First-principles data

At the r²SCAN level, hexagonal YSH (P6$_3$/mmc, #194) (+1% (11$\bar{2}$0) biaxial strain) shows a softest optical mode frequency at q = 0 (negative if unstable) of 120.0 cm⁻¹.

According to LDA, rhombohedral AuYTe$_2$ (R3m, #160) (lattice fixed to that of AgYTe$_2$) has a density of states within about 0.2 eV of the Fermi energy of 0.391 states/eV per atom and a mean carrier speed at the Fermi energy of 1.551 10⁵ m/s.

According to Stillinger-Weber (force field), Zn6SeSTe4 (I222, #23) (-2.4% biaxial strain parallel to (010), zero out-of-plane strain) (remark: doubtful: it relaxed to a cell whose proportions differ from the given one's by over 8%) has a softest optical mode frequency at q = 0 (negative if unstable) of 43.49 cm⁻¹.

At the PET-OMAD-S (machine-learned potential) level, tetragonal CaPdAgSi$_2$ (I$\bar{4}$m2, #119) shows a modulus of rigidity (Hill average) of 41.96 GPa, a Hill-averaged Young's modulus of 110.3 GPa, a C$_{11}$ of 149.4 GPa, a C$_{12}$ of 53.12 GPa, a C$_{13}$ of 83.64 GPa and a C$_{33}$ of 161.9 GPa.

According to MACE-MPA-0 (machine-learned potential), BaSrIr4Ge4 (Cmmm) has a modulus of rigidity (Hill average) of 47.51 GPa, a Hill-averaged Young's modulus of 118.2 GPa, an isotropic Poisson ratio (VRH) of 0.244, a longitudinal sound velocity v$_l$ (polycrystalline) of 3.683 km s⁻¹, a polycrystalline transverse sound velocity of 2.142 km s⁻¹ and a Debye temperature (elastic) of 258.1 K.

According to r²SCAN, B2PAs (P-4m2) has a volume per atom of 12.6 Å3/atom.

At the r²SCAN level, monoclinic Ca$_4$Si$_2$Se$_7$S (Pm, #6) (+0.8% (100) biaxial strain) shows a distance from Se to its farthest first-shell neighbor of 2.287 Å and an ε$_⊥$ (normal to the (100) plane) of -0.542 %.

At the PBEsol level, rhombohedral LaAg$_3$AuIn (R3m, #160) shows a volume per atom of 20.4 Å3/atom.

According to r2SCAN+D3(BJ)-ATM, Cs2PdH4 (P42/mnm) has a softest optical mode frequency at q = 0 (negative if unstable) of 34.06 cm⁻¹, an orientationally averaged electronic relative permittivity ε$_r$,∞ of 2.830, a zero-frequency electronic refractive index (directional average) of 1.682 and a birefringence Δn (n$_e$ − n$_o$) of 0.016.

At the r²SCAN level, monoclinic TiPtS$_2$Se$_2$ (C2/m, #12) (remark: doubtful: the gap is so narrow that the bands may be inverted) shows an electron effective mass of 0.45 m₀.

At the r²SCAN level, stannite Cu$_2$ZnGeSe$_4$ (I$\bar{4}$2m, #121) (uniaxial strain ∥ [100]: -1.2%) (remark: without LO-TO splitting) shows a highest phonon wavenumber at q = 0 (without LO–TO splitting) of 266 cm⁻¹.

According to PBEsol, triclinic SrPb$_3$Ga$_4$O$_{10}$ (P1, #1) has a reciprocal of the direction-averaged inverse hole effective mass of 1.480 m₀, a modulus of rigidity (Hill average) of 43.53 GPa, a Hill-averaged Young's modulus of 116.6 GPa, an isotropic Poisson ratio (VRH) of 0.339 and a longitudinal sound velocity v$_l$ (polycrystalline) of 4.773 km s⁻¹.

According to PBEsol, orthorhombic MnPt$_5$ (Cmmm, #65) has a compression modulus of 257 GPa.

According to PBEsol, rhombohedral V$_2$S$_3$ (R$\bar{3}$c, #167) (P = 4 GPa) has a volume per atom of 14.5 Å3/atom.

At the HISS level, monoclinic HfZr$_2$S$_2$Se$_2$Te$_2$ (Cm, #8) (-1.2% (001) biaxial strain) shows a density of states within about 0.2 eV of the Fermi energy of 0.037 states/eV per atom.

At the r2SCAN+D3(BJ) level, hexagonal GaS (uniaxial strain ∥ [11$\bar{2}$0]: +1%) shows a c lattice constant of 15.47 Å, a density of 3.910 g/cm3, an average nearest-neighbour interatomic distance of 2.325 Å, a minimum first-shell distance around S of 2.325 Å, a distance from S to its farthest first-shell neighbor of 2.332 Å and an average lateral strain of -0.243 %. In experiments on unstrained GaS (hP8, P63/mmc), a = 3.585, c = 15.5 Å. In experiments on unstrained GaS (hexagonal (lamellar), P63/mmc), the density is 3.86 g/cm³.

According to HSE06, AlInGaBSb2As2 (Pm) has a theoretical band gap E$_g$ of 0.21 eV.

At the PBEsol level, rhombohedral LaSF (R$\bar{3}$m, #166) (remark: without LO-TO splitting) shows a highest phonon wavenumber at q = 0 (without LO–TO splitting) of 373 cm⁻¹.

At the PBEsol level, Ba2SeS5 (C2) (remark: doubtful) shows an ε$_s$ of 10.2.

According to r²SCAN, orthorhombic V$_2$B$_3$ (Cmcm, #63) (-1% (001) biaxial strain) (remark: without LO-TO splitting) has a highest phonon wavenumber at q = 0 (without LO–TO splitting) of 962 cm⁻¹.

At the r²SCAN level, orthorhombic LaAlTa$_2$O$_8$ (Cmmm, #65) shows a formation enthalpy of -3.21 eV/atom.

According to PBEsol, A15 Fe (Pm$\bar{3}$n, #223) (+2.4% (001) biaxial strain) has a density of states within about 0.2 eV of the Fermi energy of 1.259 states/eV per atom, a spin polarization near E$_F$ of 36.47 %, a max. atomic spin moment m$_s$ of 2.207 μ_B, a total energy per atom referenced to zero strain of 17.82 meV atom⁻¹ and a mean biaxial stress (tension positive) of 10.24 GPa. Measurements on unstrained Fe (fcc, Fm-3m) find an ordered moment of 0.7 μB (for Fe, metastable fcc phase).

At the r²SCAN level, orthorhombic BaIn$_2$S$_2$Se$_2$ (Cccm, #66) shows a volume per atom of 30.4 Å3/atom.

According to r²SCAN, orthorhombic ordered GaP$_{0.8}$As$_{0.2}$ (Imm2, #44) (remark: doubtful) has an electron effective mass of 0.34 m₀.

According to SCAN+rVV10, CrB-type MnB has a net magnetic moment μ of 1.02 μB per atom. Experiment gives it a saturation moment per atom of 0.77 μB (10 K, vibrating-sample magnetometry).

According to r²SCAN, trigonal LiScSSe (P3m1, #156) has a compression modulus of 52 GPa.

According to HSE06, MgZrIrIn (F-43m) has a theoretical band gap E$_g$ of 1.13 eV.

At the vdW-DF-cx level, TlInF2 (Imma) shows a volume per atom of 20.7 Å3/atom.

According to r²SCAN, Ruddlesden–Popper Sr3Ti2O7 (I4/mmm) (+1.6% biaxial strain in the (001) plane) has a volume per atom of 13.2 Å3/atom. As measured, unstrained Sr3Ti2O7 (I4/mmm) has a volume of 12.92 Å³/atom (diffraction).

At the r²SCAN level, Pd4Se (P-421c) (+1.2% uniaxial strain along [001]) (remark: without LO-TO splitting) shows a highest phonon wavenumber at q = 0 (without LO–TO splitting) of 219 cm⁻¹.

According to PET-MAD-S 1.6 (machine-learned potential), orthorhombic RaBe$_2$AsP (Cmcm, #63) has a volume per atom of 20.1 Å3/atom.

According to r²SCAN, tetragonal Cu$_2$VTe$_4$ (P$\bar{4}$2m, #111) has a density of states within about 0.4 eV of the Fermi energy of 0.644 states/eV per atom.